dyscrasite (Ag3Sb) (Pmm2, #25), +0.5% biaxial strain in the (001) plane | DFT (PBEsol) | mean atomic volume: 19 Å3/atom [lab value: unstrained Ag3Sb (Pmm2): volume 18.69 Å³/atom (diffraction)]
Hf2TiNiSi4 (Pm, #6) | r2SCAN+rVV10 | mean atomic volume: 15 Å3/atom